Simulation summary

Within HSE, ZnAgPd2 (P4/mmm) is found to have a density of states within about 0.2 eV of the Fermi level of 0.197 states/eV per atom, a shear modulus (Hill average) of 44.75 GPa, a Young's modulus (Hill average) of 120.4 GPa, an elastic constant C11 of 178.7 GPa, an elastic constant C12 of 90.62 GPa and an elastic constant C13 of 120.5 GPa.

Within GGA-PBEsol, ordered SnGe1.5Si0.5N4 (R3m) (-0.75% strain applied along the [0001] axis) is found to have a lowest optical phonon at the zone centre (negative if imaginary) of 115.4 cm⁻¹, a mean lattice thermal conductivity at 300 K of 15.93 W/(m K), a lattice thermal conductivity across the c axis at 300 K of 15.11 W/(m K), a lattice thermal conductivity along the c axis at 300 K of 17.56 W/(m K) and a mean lattice thermal conductivity at 300 K with a single isotope of each element of 16.43 W/(m K).

Within r²SCAN, BaCdOS (P63mc) is found to have an electron effective mass of 0.27 electron masses.

Within HSE12, Pd2SrSiSb (I4mm) is found to have a theoretical band gap of 0.00 eV.

Cu5Ir (R32) was studied in optB88-vdW (remark: doubtful: it includes the strain energy of another functional's geometry), where its formation energy equals 0.08 eV per atom.

Within r²SCAN, grumiplucite (Bi2HgS4) (C2/m) is found to have a volume of 26.2 Å³ per atom. As measured, it has a volume of 25.32 Å³/atom (diffraction).

Sc2GaAlN4 (P4/mmm) (at 1.5 GPa) was studied in r²SCAN, where its lowest optical phonon at the zone centre (negative if imaginary) equals 112.5 cm⁻¹.

CsNa2Au3 (P4/mmm) was studied in HSE, where its theoretical band gap equals 0.00 eV.

ordered YTlTe1.5S0.5 (Cm) was studied in PBE0@PBE, where its theoretical band gap equals 2.13 eV.

MgNiO2 (Pmmm) (-4.5% uniaxial strain along [001], other dimensions held) was studied in GGA-PBEsol, where its highest zone-centre vibration of the computed cell equals 658.0 cm⁻¹, its largest spin moment on one atom equals 1.246 μB, its energy relative to the unstrained cell equals 24.57 meV/atom and its uniaxial stress, positive in tension equals -21.31 GPa.

Cs2Rb2AuI3 (Cmmm) was studied in PBE0, where its theoretical band gap equals 4.57 eV.

SrSeO4 (I4_1/a) ((001) in-plane biaxial strain of -0.75%) was studied in B1WC, where its theoretical smallest direct gap equals 5.616 eV.

Within PET-OMat-S (machine-learned potential), Zn2Ni2Ca (I4/mmm) is found to have a volume of 16.6 Å³ per atom.

Within PET-MAD-S 1.6+D3(BJ) (machine-learned potential), AgCuCdSnS4 (I-4) (remark: without LO-TO splitting) is found to have a highest zone-center phonon of 326 cm⁻¹.

Within HSE06+D3(BJ), ordered YClI1.5Br0.5 (P1) (remark: without LO-TO splitting) is found to have a highest zone-center phonon of 261 cm⁻¹.

In4Ni4BiSb3 (P-43m) was studied in r²SCAN, where its density of states within about 0.4 eV of the Fermi level equals 0.398 states/eV per atom, its highest zone-centre vibration of the computed cell equals 182.9 cm⁻¹ and its energy of mixing from InNiSb and InNiBi in the F-43m structure equals 2.721 meV/atom.

InScYN3 (Imm2) ((001) in-plane biaxial strain of -1%) was studied in HSE, where its theoretical smallest direct gap equals 2.644 eV.

Within r²SCAN, ZnHg2PbTeS3 (Pmm2) is found to have a mean distance from S to its 4 nearest neighbours of 2.639 Å.

Within r²SCAN, Au2CuSn (R3m) (-0.5% biaxial strain in the (10-10) plane) (remark: without LO-TO splitting) is found to have a highest zone-center phonon of 181 cm⁻¹.

HfLa2SrO6 (R3) was studied in GGA-PBEsol, where its elastic constant C13 equals 67.96 GPa, its elastic constant C33 equals 117.4 GPa, its elastic constant C44 equals 47.03 GPa, its Poisson's ratio (Hill average) equals 0.310, its longitudinal speed of sound in a polycrystal equals 5.072 km/s and its transverse speed of sound in a polycrystal equals 2.660 km/s.

Ti6Cd2LiC3 (Cm) was studied in GGA-PBEsol, where its mean distance from Li to its 12 nearest neighbours equals 3.055 Å and its mean distance from Cd to its 12 nearest neighbours equals 3.044 Å.

Within SevenNet-l3i5 (machine-learned potential), V3Mo (P4/mmm) (remark: without LO-TO splitting) is found to have a highest zone-center phonon of 224 cm⁻¹.

Al2Sn2Se3S (Fmm2) (-3% uniaxial strain along [010]) was studied in PET-OMat-S (machine-learned potential), where its energy relative to the unstrained cell equals 2.462 meV/atom and its uniaxial stress, positive in tension equals -1.012 GPa.

Within r²SCAN+rVV10, ordered MoS0.5Se0.5Te (R3m) ((0001) in-plane biaxial strain of +2.4%) is found to have a lattice constant a of 3.471 Å, a lattice constant c of 39.40 Å, a density of 6.761 g/cm³, a mean distance to the nearest neighbour of 2.580 Å, a shortest distance from Se to its first shell of neighbours of 2.554 Å and a longest distance from Se to its first shell of neighbours of 2.554 Å.

Within PET-OMat-S (machine-learned potential), CsRb2InBr2Cl2 (P2/m) is found to have a volume of 41.3 Å³ per atom.

Ga2BAlN3Sb (Pm) was studied in GGA-PBEsol, where its formation energy equals -0.34 eV per atom.

Within SevenNet-0 (machine-learned potential), ZnPd3Ag2 (P4/mmm) (remark: without LO-TO splitting) is found to have a highest zone-center phonon of 187 cm⁻¹.

Within GGA-PBEsol, TiPbF6 (Fm-3m) (-1.5% strain applied along the [001] axis) is found to have a volume of 19.8 Å³ per atom.

IrKO2 (P6_3/mmc) was studied in WC, where its formation energy equals -0.99 eV per atom.

Within r²SCAN+rVV10, CoB (Pnma) ((010) in-plane biaxial strain of +1.5%) is found to have a density of states within about 0.2 eV of the Fermi level of 0.239 states/eV per atom, an energy relative to the unstrained cell of 5.545 meV/atom and a mean in-plane stress, positive in tension of 7.513 GPa.

Sr3Mn2O8 (R-3m) was studied in LDA+U, where its magnetic moment equals 0.31 μB per atom.

Within GGA-PBEsol, Cu2AgI4 (P-42m) ((001) in-plane biaxial strain of -2.4%) (remark: without LO-TO splitting) is found to have a highest zone-center phonon of 175 cm⁻¹.